Computed values

## AgBi2TaTe2O10 (space group P-1), (100) surface
DFT (r2SCAN) results
IP: 5.19 eV

## Fe<sub>4</sub>Ge<sub>5</sub>Mn<sub>6</sub>Si (space group #8)
DFT (r2SCAN) results
formation energy: -0.10 eV/atom

## BiGdGe<sub>26</sub>Si<sub>26</sub> (space group #160)
DFT (r2SCAN) results
atomic volume: 21.8 Å3/atom

## Cu<sub>4</sub>Hf<sub>3</sub>S<sub>8</sub> (space group #212)
r2SCAN+rVV10 results
total magnetic moment per atom: 0.00 μB/atom

## Bi<sub>7</sub>O<sub>48</sub>PdPtSc<sub>7</sub>Sr<sub>16</sub>(100) surface (space group #1)
DFT (r2SCAN) results
surface energy γ: 1.27 J/m²

## Au<sub>5</sub>Cu<sub>2</sub>Pt(111) surface (space group #123)
DFT (r2SCAN) results
surface energy γ: 1.22 J/m²

## NNaS<sub>25</sub>Ta<sub>4</sub>Ti<sub>9</sub> (space group #1)
DFT (r2SCAN) results
bulk modulus K: 25 GPa

## Li4CaCr3O12 (space group I-42d)
DFT (r2SCAN) results
mass density: 3.06 g cm⁻³
cohesive energy (E<sub>coh</sub>): 4.85 eV/atom

## RuSeTe (space group #61)
DFT (r2SCAN) results
lowest E<sub>f</sub> (antisite pair): 4.68 eV

## Ge<sub>18</sub>Hf<sub>17</sub>(001) surface (space group #4)
the study of adsorption in HSE06+D4 (starting from r2SCAN's structures) results
N adsorption energy (HSE06+D4): -1.15 eV

## Na2B5C2N3 (space group C2221)
DFT (r2SCAN) results
total magnetic moment per atom: 0.00 μB/atom

## Al<sub>2</sub>BeO<sub>4</sub> (space group #227)
hybrid DFT (HSE06) results
formation energy: -3.04 eV/atom
measured: Al2BeO4 (Pnma): formation enthalpy -2301 kJ/mol (298 K, Kubaschewski's thermochemical tables)